At the r2SCAN+rVV10 level, NaRu$_{2}$P$_{2}$ (I4/mmm, #139) shows a density of 6.24 g/cc, an E$_{hull}$ (compound itself excluded from the hull) of -35 meV/atom, an E$_{coh}$ of 5.01 eV/atom and a density of states at the Fermi level of 0.47 per eV per atom.
According to r²SCAN, CsFeF6 (R-3) has a largest atom-resolved magnetic moment of 2.31 μ_B, a volume magnetization μ$_{0M}$ of 0.00 T and an energetic preference for ferromagnetism over the lowest-lying alternative ordering of -1 meV per magnetic atom.
At the r²SCAN level, BaMn$_{2}$Sb$_{2}$ (I4/mmm, #139) shows a B$_{0}$ of 40 GPa.
According to r2SCAN, from the elastic constants, Yb2ZrS4 (Cmmm) has a polycrystalline P-wave velocity V$_{P}$ of 4.33 km/s, a v$_{t}$ (polycrystal) of 2.68 km/s and a Θ$_{D}$ (elastic) of 304 K.
At the r2SCAN+D4 level, AcTeBr (Pnma, #62) shows a V/N of 32.8 Å3/atom.
According to HSE06+D3, chromous sulfide (I4/m, #87) has a magnetization M of 0.00 μ_B/atom.
At the r²SCAN level, Ta$_{3}$N$_{2}$ (Cmcm, #63) shows a V/N of 12.4 Å3/atom.
According to r2SCAN+rVV10, Cs$_{5}$Cd$_{2}$Tl$_{11}$ (Amm2, #38) has a calculated bandgap of 0.00 eV.
At the HSE level, BaCuScSe$_{3}$ (Cmcm, #63) shows a calculated minimum direct energy gap of 1.75 eV.
At the r2SCAN+U level, K$_{2}$NiMo$_{2}$O$_{8}$ (Cmce, #64) shows a heat of formation of -2.00 eV/atom.
At the PBEsol+DMFT at 600 K level, LiMnGa$_{2}$O$_{5}$ (C2/m, #12) (double counting: following, kelvin: 600) shows a relative DMFT spectral weight of the magnetic ions at the poorer gap edge (taken as 0 for no gap or a gap set by a wide band) of 64 % and a mean long-time local moment on manganese in dynamical mean-field theory of 3.9 μ_B.
At the PBEsol+DMFT at 600 K, paramagnetic level, dilithium manganese silicate (I$\bar{4}$, #82) (double counting: following, kelvin: 600) shows a paramagnetic DFT+DMFT gap of 5.0 eV, a largest dynamically screened local magnetic moment along a single axis in the paramagnetic phase (DMFT) of 4.8 μ_B and a largest instantaneous local magnetic moment along one axis from DMFT of 4.84 μ_B.
At the r²SCAN level, Ca$_{2}$ReTcO$_{6}$ (P$\bar{1}$, #2) shows a heat of formation of -2.38 eV/atom.
At the GGA-PBEsol level, YbZrF$_{6}$ (Fm$\bar{3}$m, #225) shows a ΔE(f → empty bands) in the Hubbard-I limit of 2.9 eV.
At the r²SCAN level, half-Heusler HfIrAs (F-43m) shows a V/N of 18.9 Å3/atom.
According to r²SCAN, Ti$_{2}$AgAu (Pmm2, #25) (no spin) has a density of 9.98 g/cc, an E$_{coh}$ of 4.05 eV/atom and a density of states at the Fermi level of 1.409 per eV per atom.
According to r2SCAN with the coupling to phonons, Ho$_{5}$In$_{3}$ (I4/mcm, #140) has a linear specific heat coefficient at the r2SCAN level of 19.11 mJ/(mol K²).
At the DD-RSH-CAM with spin-orbit coupling level, Tl4SnS4 (P-421c) shows a calculated minimum direct energy gap less the fundamental gap with the dielectric-dependent range-separated hybrid DD-RSH-CAM of 0.26 eV.
Experimentally, YbZnSn (P63mc) has a volume of 23.32 Å³/atom (diffraction). According to r²SCAN, YbZnSn (P6$_{3}$mc, #186) has a V/N of 22.8 Å3/atom.
At the r2SCAN+rVV10 level, HgIn2SeS3 (P1) shows a density of 5.47 g/cc, an E$_{hull}$ (compound itself excluded from the hull) of 44 meV/atom and an E$_{coh}$ of 3.16 eV/atom.
According to HSE, ordered CoI$_{1.5}$Cl$_{0.5}$ (C2, #5) has a calculated bandgap of 3.40 eV.
At the r2SCAN+rVV10 level, Fr$_{4}$Sb$_{2}$S$_{5}$ (P2/c, #13) shows a density of 4.90 g/cc and an E$_{hull}$ (compound itself excluded from the hull) of 11 meV/atom.
According to r²SCAN, Rb2PbCl6 (Fm-3m) has a modulus of elasticity in shear of 7 GPa and a tensile modulus of 19 GPa.
According to GGA-PBE, NaThAu$_{2}$Ge$_{2}$ (P$\bar{3}$m1, #164) has a magnetization M of 0.00 μ_B/atom.
According to r2SCAN+rVV10, Tl$_{3}$Hg$_{2}$Sc$_{2}$F$_{11}$ (Cmmm, #65) (no spin) has a heat of formation of -2.82 eV/atom.
At the r²SCAN level, rhombohedral TlFeO2 (R32) shows a density of 7.60 g/cc and an E$_{coh}$ of 4.46 eV/atom.
At the r2SCAN+U level, Rb$_{2}$NaNiF$_{6}$ (I4/mmm, #139) shows a density of 4.21 g/cc and an E$_{hull}$ (compound itself excluded from the hull) of -21 meV/atom.
According to r²SCAN, Pd$_{2}$CuSn (I4/mmm, #139) has a magnetization M of 0.00 μ_B/atom.
At the PBEsol+U+V (U and V by linear response) level, V$_{2}$SbO$_{6}$ (P4$_{2}$/mnm, #136) (element: V) shows an energy gap at the PBEsol+U+V level of 2.54 eV.
In experiments on CuFe2O4 (inverse spinel), the saturation magnetisation is 0.17 T. At the HSE level, inverse spinel CuFe2O4 (Imma) shows a largest atom-resolved magnetic moment of 3.99 μ_B, a volume magnetization μ$_{0M}$ of 0.16 T and an energetic preference for ferromagnetism over the lowest-lying alternative ordering of -143 meV per magnetic atom.
According to r²SCAN, TaRu3 (Fm-3m) has a V/N of 15.2 Å3/atom.
At the HSE level, Cd(OH)F·H$_{2}$O (Cm, #8) shows a calculated bandgap of 4.47 eV.